Calculated properties

Formula; Symmetry; Case; Theory; Result; experimental value
Sr (strontium); Fm-3m; -; DFT-PBEsol; "G_H 6.45 GPa; Young's modulus E in the Hill approximation 16.54 GPa; elastic stiffness c11 15.72 GPa; elastic stiffness c12 11.02 GPa; elastic stiffness c44 12.33 GPa; VRH Poisson's ratio 0.281"; shear modulus = 6.03 GPa (α (A1), 298 K), Young's modulus = 15.7 GPa, C11 = 17 GPa (from measured phonon spectra), C12 = 9.9 GPa (single crystal, 298 K), C44 = 9.9 GPa (from measured phonon spectra), Poisson's ratio = 0.28 (fcc, polycrystal)
CsAu (cesium auride); Pm-3m; -; DFT-PBEsol; "G_H 8.24 GPa; Young's modulus E in the Hill approximation 20.94 GPa; elastic stiffness c11 22.36 GPa; elastic stiffness c12 11.68 GPa; elastic stiffness c44 11.01 GPa"; -
Sr3Ga3SiGe2H3; R3; -; PET-OMAD-S (machine-learned potential); "G_H 34.63 GPa; Young's modulus E in the Hill approximation 84.36 GPa; Γ-point frequency of the computational cell's topmost phonon branch 1120 1/cm; ΔH_mix relative to SrGaGeH (P3m1) and SrGaSiH (P3m1) -0.150 meV/atom; VRH Poisson's ratio 0.218; polycrystalline longitudinal sound velocity 4.435 km s⁻¹"; -
ordered In0.5Ga0.5N; R3m; -; DFT-PBEsol; "G_H 70.02 GPa; Young's modulus E in the Hill approximation 182.6 GPa; elastic stiffness c11 262.2 GPa; elastic stiffness c12 100.6 GPa; elastic stiffness c13 88.49 GPa"; -
TaNbMo2; Fm-3m; -; PET-OMat-S (machine-learned potential); "G_H 57.27 GPa; Young's modulus E in the Hill approximation 157.9 GPa; elastic stiffness c11 342.5 GPa; elastic stiffness c12 154.3 GPa; elastic stiffness c44 40.58 GPa; VRH Poisson's ratio 0.379"; -
GaAl2PN2; Cm; -; PET-OMAD-S (machine-learned potential); "G_H 78.55 GPa; Young's modulus E in the Hill approximation 197.6 GPa; VRH Poisson's ratio 0.258; Vickers hardness (empirical model) 11.86 GPa; polycrystalline longitudinal sound velocity 7.978 km s⁻¹; v_t (polycrystal) 4.559 km s⁻¹"; -
rock-salt calcium telluride; -; -; DFT-PBEsol; "G_H 25.64 GPa; Young's modulus E in the Hill approximation 63.58 GPa; elastic stiffness c11 94.68 GPa; elastic stiffness c12 13.76 GPa; elastic stiffness c44 18.73 GPa; Γ-point frequency of the computational cell's topmost phonon branch 172.1 1/cm"; -
C (carbon); Fd-3m; -; DFT-PBEsol; "G_H 529.2 GPa; Young's modulus E in the Hill approximation 1140 GPa; elastic stiffness c11 1070 GPa; elastic stiffness c12 139.5 GPa; elastic stiffness c44 576.7 GPa"; shear modulus = 533.4 GPa (diamond), Young's modulus = 1141 GPa (diamond, natural diamond), C11 = 1076 GPa (diamond, single crystal, 298 K, adiabatic), C12 = 125 GPa (diamond, single crystal, 298 K, adiabatic), C44 = 578 GPa (diamond, single crystal, 298 K)
B1 potassium bromide; -; -; DFT-PBE; "G_H 7.51 GPa; Young's modulus E in the Hill approximation 19.02 GPa; elastic stiffness c11 30.51 GPa; elastic stiffness c12 5.06 GPa; elastic stiffness c44 5.20 GPa"; shear modulus = 7.2 GPa (rocksalt), Young's modulus = 26.9 GPa (cubic, single crystal), C11 = 34.6 GPa (rock-salt, single crystal, 293 K), C12 = 5.8 GPa (NaCl type, single crystal, 298 K, adiabatic), C44 = 5.06 GPa (single crystal, 293 K)
TiWAlC; P6_3mc; -; MACE-MPA-0 (machine-learned potential); "G_H 120.0 GPa; Young's modulus E in the Hill approximation 303.1 GPa; elastic stiffness c11 373.3 GPa; elastic stiffness c12 159.4 GPa; elastic stiffness c13 127.3 GPa; elastic stiffness c33 347.0 GPa"; -
HgZn2Se2Te; P3m1; -; PET-OMAD-S (machine-learned potential); "G_H 20.00 GPa; Young's modulus E in the Hill approximation 53.24 GPa; elastic stiffness c11 82.43 GPa; elastic stiffness c12 37.64 GPa; elastic stiffness c13 34.48 GPa; elastic stiffness c33 95.72 GPa"; -
LuAsO4; I41/amd; -; PET-OMAD-S (machine-learned potential); "G_H 55.23 GPa; Young's modulus E in the Hill approximation 143.3 GPa; elastic stiffness c11 187.4 GPa; elastic stiffness c12 54.12 GPa; elastic stiffness c13 76.37 GPa; elastic stiffness c33 311.9 GPa"; -
TiMoCu2; Pmmm; -; PET-OMat-S (machine-learned potential); "G_H 52.74 GPa; Young's modulus E in the Hill approximation 142.4 GPa; VRH Poisson's ratio 0.350; polycrystalline longitudinal sound velocity 5.316 km s⁻¹; v_t (polycrystal) 2.556 km s⁻¹; θ_D from elastic constants 355.6 K"; -
ordered In0.5Al0.5N; P3m1; -; DFT-PBEsol; "G_H 75.99 GPa; Young's modulus E in the Hill approximation 197.2 GPa; elastic stiffness c11 263.8 GPa; elastic stiffness c12 109.5 GPa; elastic stiffness c13 96.18 GPa"; -
rock-salt rubidium chloride; Fm-3m; -; PET-OMAD-S (machine-learned potential); "G_H 8.41 GPa; Young's modulus E in the Hill approximation 21.55 GPa; elastic stiffness c11 37.87 GPa; elastic stiffness c12 5.58 GPa; elastic stiffness c44 5.27 GPa; VRH Poisson's ratio 0.280"; shear modulus = 7.5 GPa (cubic, polycrystal, 293 K), Young's modulus = 21 GPa (cubic, polycrystal, 293 K), C11 = 36.3 GPa (rock salt, single crystal), C12 = 6.2 GPa (single crystal, 300 K), C44 = 4.7 GPa (295 K), Poisson's ratio = 0.3 (polycrystal, 298 K)
half-Heusler ScNiSb; -; -; DFT-PBEsol; "G_H 72.44 GPa; Young's modulus E in the Hill approximation 179.5 GPa; elastic stiffness c11 216.7 GPa; elastic stiffness c12 63.59 GPa; elastic stiffness c44 69.82 GPa"; -
TaMo2; I4/mmm; -; MACE-MPA-0 (machine-learned potential); "G_H 113.4 GPa; Young's modulus E in the Hill approximation 303.7 GPa; elastic stiffness c11 518.3 GPa; elastic stiffness c12 191.1 GPa; elastic stiffness c13 214.1 GPa; elastic stiffness c33 561.1 GPa"; -
In3P2Sb; I-4m2; -; DFT-PBEsol; "G_H 26.45 GPa; Young's modulus E in the Hill approximation 68.66 GPa; elastic stiffness c11 97.95 GPa; elastic stiffness c12 27.94 GPa; elastic stiffness c13 44.58 GPa; elastic stiffness c33 79.49 GPa"; -
SnN3; R-3m; -; DFT-PBEsol; "G_H 50.96 GPa; Young's modulus E in the Hill approximation 131.7 GPa; elastic stiffness c11 192.1 GPa; elastic stiffness c12 107.2 GPa; elastic stiffness c13 42.52 GPa; elastic stiffness c33 190.9 GPa"; -
YGaN2; P3m1; -; DFT-PBEsol; "G_H 37.25 GPa; Young's modulus E in the Hill approximation 102.0 GPa; elastic stiffness c11 188.1 GPa; elastic stiffness c12 91.75 GPa; elastic stiffness c13 106.7 GPa"; -
Li8SeS3; Pm-3m; -; PET-OMAD-S (machine-learned potential); "G_H 29.67 GPa; Young's modulus E in the Hill approximation 70.85 GPa; Γ-point frequency of the computational cell's topmost phonon branch 495.2 1/cm; ΔH_mix relative to Li2S (Fm-3m) and Li2Se (Fm-3m) 4.686 meV/atom; VRH Poisson's ratio 0.194; polycrystalline longitudinal sound velocity 6.189 km s⁻¹"; -
chalcopyrite copper gallium telluride; -; -; PET-OMAD-S (machine-learned potential); "G_H 22.38 GPa; Young's modulus E in the Hill approximation 58.89 GPa; elastic stiffness c11 71.30 GPa; elastic stiffness c12 44.42 GPa; elastic stiffness c13 44.01 GPa; elastic stiffness c33 71.27 GPa"; Young's modulus = 60.4 GPa (chalcopyrite, ultrasound)
omega-phase titanium; -; at 3 GPa; PET-OMAD-S (machine-learned potential); "G_H 56.18 GPa; Young's modulus E in the Hill approximation 146.1 GPa; elastic stiffness c11 213.5 GPa; elastic stiffness c12 91.06 GPa; elastic stiffness c13 64.98 GPa; elastic stiffness c33 227.8 GPa"; Ti (P6/mmm) at ambient pressure: shear modulus = 60 GPa (polycrystal, resonant ultrasound), Young's modulus = 152 GPa (polycrystal, resonant ultrasound), C11 = 178.9 GPa (300 K, measured polycrystal stiffness), C12 = 90.2 GPa (300 K, measured polycrystal stiffness), C13 = 60.8 GPa (300 K, measured polycrystal stiffness), C33 = 228.4 GPa (300 K, measured polycrystal stiffness)
scheelite-type barium tungstate; -; -; DFT-PBEsol; "G_H 25.14 GPa; Young's modulus E in the Hill approximation 66.58 GPa; elastic stiffness c11 98.06 GPa; elastic stiffness c12 59.60 GPa; elastic stiffness c13 44.16 GPa; elastic stiffness c33 83.23 GPa"; -
2H-silicon carbide; P6_3mc; -0.8% biaxial strain in the (11-20) plane; DFT-PBEsol; "G_H 186.5 GPa; Young's modulus E in the Hill approximation 442.2 GPa; strain energy E_s 2.446 meV/atom; mean in-plane stress (negative in compression) -4.519 GPa; VRH Poisson's ratio 0.186"; "SiC (α (mainly 6H), P63mc): shear modulus = 183 GPa (ceramic, pressureless sintered with B, residual graphite, density 3.163 g/cm3, ultrasonic wave speeds); unstrained SiC (phase not stated): Young's modulus = 400 GPa (fiber), Poisson's ratio = 0.14 (ceramic)"
SiGe; R-3m; -; PET-OMAD-S (machine-learned potential); "G_H 44.63 GPa; Young's modulus E in the Hill approximation 112.0 GPa; elastic stiffness c11 143.7 GPa; elastic stiffness c12 46.82 GPa; elastic stiffness c13 38.73 GPa; elastic stiffness c33 150.3 GPa"; -
ordered K0.25Na0.75Cl; Pm-3m; -; DFT-PBE; "G_H 12.53 GPa; Young's modulus E in the Hill approximation 31.54 GPa; Γ-point frequency of the computational cell's topmost phonon branch 226.6 1/cm; ΔH_mix relative to NaCl (Fm-3m) and KCl (Fm-3m) 40.85 meV/atom; VRH Poisson's ratio 0.258; polycrystalline longitudinal sound velocity 4.375 km s⁻¹"; -
KScO2; R-3m; -; DFT-PBEsol; "G_H 67.49 GPa; Young's modulus E in the Hill approximation 167.3 GPa; elastic stiffness c11 230.8 GPa; elastic stiffness c12 64.29 GPa; elastic stiffness c13 42.60 GPa"; -
K4BeSb2; R-3m; -; PET-OMat-S (machine-learned potential); "G_H 4.45 GPa; Young's modulus E in the Hill approximation 11.98 GPa; elastic stiffness c11 23.19 GPa; elastic stiffness c12 8.60 GPa; elastic stiffness c13 5.47 GPa; elastic stiffness c33 32.19 GPa"; -
ordered Sc0.5Al0.5N; R-3m; -; PET-OMAD-S (machine-learned potential); "G_H 147.5 GPa; Young's modulus E in the Hill approximation 363.3 GPa; elastic stiffness c11 449.0 GPa; elastic stiffness c12 127.2 GPa; elastic stiffness c13 97.33 GPa; elastic stiffness c33 488.4 GPa"; -
VNbC; P3m1; -; PET-OMAD-S (machine-learned potential); "G_H 68.57 GPa; Young's modulus E in the Hill approximation 185.0 GPa; elastic stiffness c11 381.8 GPa; elastic stiffness c12 115.9 GPa; elastic stiffness c13 121.1 GPa; elastic stiffness c33 354.4 GPa"; -
half-Heusler lithium zinc arsenide; F-43m; -; PET-OMAD-S (machine-learned potential); "G_H 41.46 GPa; Young's modulus E in the Hill approximation 100.3 GPa; elastic stiffness c11 103.3 GPa; elastic stiffness c12 34.75 GPa; elastic stiffness c44 47.07 GPa; VRH Poisson's ratio 0.210"; -